Calculated properties

At the PBEsol+D3(BJ) level, Li2MgCdP2 in P-4m2 shows a volume of 17.3 Å³/atom.

At the HSE06 level, Rh2CoRuAl4 in R-3m shows a volume of 12.6 Å³/atom.

According to HSE06, ScPdSn in P-62m has a density of states within about 0.2 eV of the Fermi level of 0.216 states/eV per atom.

At the HSE06 level, Sn2GeSi5 in Imm2 shows a theoretical band gap of 0.47 eV.

At the LDA level, Ag3CuAl6 in P3m1 shows a density of states within about 0.2 eV of the Fermi level of 0.309 states/eV per atom.

According to r2SCAN, RuNi3Cu4 in P-4m2 has a density of states within about 0.2 eV of the Fermi level of 0.622 states/eV per atom, a spin polarisation near the Fermi level of -42.55 % and a largest spin moment on one atom of 1.617 μB.

According to HSE06, Ca2NbO4 in I4/mmm has an energy of formation of -2.79 eV/atom.

At the SCAN+rVV10 level, BaTaIrO6 in P312 shows an energy of formation of -2.29 eV/atom.

According to LDA, C28H32CdO9 in C2 (pressure: 1.5 GPa) has a theoretical band gap of 2.71 eV.

At the HSE06+D3 level, C6H6N2O4S in Cc (+2.25% shear strain between [001] and [010]) shows a theoretical band gap of 3.92 eV.

At the r2SCAN level, BiO2 in C2/c shows a mean electron mass of 0.69 m_e.

At the HSE06+D3 level, Sc2H2FBr3 in P3m1 shows a density of 4.205 g/cm³, a mean distance to the nearest neighbour of 2.323 Å, a lattice constant a of 3.496 Å, a lattice constant c of 13.09 Å and a mean distance from the F site to its 6 nearest neighbours of 2.305 Å.

According to mBEEF, Cs2SrSnGeSe4 in Cm (remark: doubtful: it includes the strain energy of another functional's geometry) has an energy of formation of -1.14 eV/atom.

According to WC, Sr4Tl2Ge2BiAs in Pm has a density of states within about 0.2 eV of the Fermi level of 0.137 states/eV per atom.

According to LDA, TlZn2I5 in C2 (in the CsZn2I5 lattice) has a mean electron mass of 0.83 m_e.

At the PBEsol level, HfCo8 in I4/mmm shows a density of states within about 0.2 eV of the Fermi level of 1.052 states/eV per atom, a spin polarisation near the Fermi level of -61.82 % and a largest spin moment on one atom of 1.458 μB.

At the AM05 level, MgPd2Ag in P4/mmm shows a volume of 15.5 Å³/atom.

According to PBEsol, V2Se3 in P-31c (remark: doubtful: it relaxed to a cell whose proportions differ from the given one's by over 8%) has a volume of 17.7 Å³/atom.

According to HSE06+D3, SrBi2O4 in C2/m (ε_biax = -3% in the (100) plane) has a lattice constant a of 19.86 Å, a lattice constant b of 4.183 Å, a lattice constant c of 6.076 Å, a density of 7.520 g/cm³, a mean distance to the nearest neighbour of 2.123 Å and a shortest distance from Bi to its first shell of neighbours of 2.005 Å. As measured, SrBi2O4 (C2/m) has a = 19.301, b = 4.356, c = 6.105 Å (X-ray powder diffraction, on the paper's own axes). As measured, unstrained SrBi2O4 (C2/m) has a density of 7.392 g/cm³ (from XRD lattice parameters).

According to PBEsol, CsY2TlTe4 in P-6m2 (ε_biax = +2.4% in the (0001) plane, all other strains zero) has a hole mass (harmonic mean over directions) of 0.600 m_e, an energy relative to the unstrained cell of 8.193 meV/atom and a mean in-plane stress, positive in tension of 1.560 GPa.

According to HSE06, LuSeO3F in P-1 (ε_biax = -0.5% in the (001) plane) has a theoretical band gap of 5.52 eV.

According to PET-OMat-S (machine-learned potential), Na3NbS2Se2 in Cmm2 (remark: without LO-TO splitting) has a top optical phonon of 426 cm-1.

According to PBEsol, Co4Al3Ni in Immm has an energy of formation of -0.40 eV/atom.

According to r2SCAN, Mg2ScNi9 in R-3m has a volume of 12.6 Å³/atom.

At the rev-vdW-DF2 level, TiTe2 in P6_3/mmc shows a volume of 27.4 Å³/atom. Experiment gives TiTe2 (P-3m1) a volume of 26.76 Å³/atom (diffraction).

According to HSE06, W3Se2Te4 in P-6m2 has a theoretical band gap of 0.71 eV.

According to PET-OMat-S (machine-learned potential), Y8C2BiP3 in Amm2 has a volume of 23.4 Å³/atom.

According to mBEEF, Rb4IrO4 in C2/m has a net moment of 0.33 μB/atom.

At the rev-vdW-DF2 level, WSnS3Se in Pm shows a volume of 22.2 Å³/atom.

At the MACE-MPA-0 (machine-learned potential) level, Ti5Ni6Cu in Immm (remark: without LO-TO splitting) shows a top optical phonon of 261 cm-1.

At the r2SCAN level, B3 AlAs shows a mean electronic relative permittivity of 8.209, a long-wavelength refractive index (mean over directions) of 2.865 and a birefringence (extraordinary less ordinary index) of 0.000. Experimentally, AlAs (F-43m) has an electronic permittivity of 8.16 and a refractive index of 3.2 (sphalerite, at 540 nm).

According to r2SCAN, LaSiBi2 in P4/mmm has a shear modulus (Hill average) of 20.89 GPa, a Young's modulus (Hill average) of 56.10 GPa, an elastic constant C11 of 85.73 GPa, an elastic constant C12 of 52.36 GPa, an elastic constant C13 of 50.52 GPa and an elastic constant C33 of 64.83 GPa.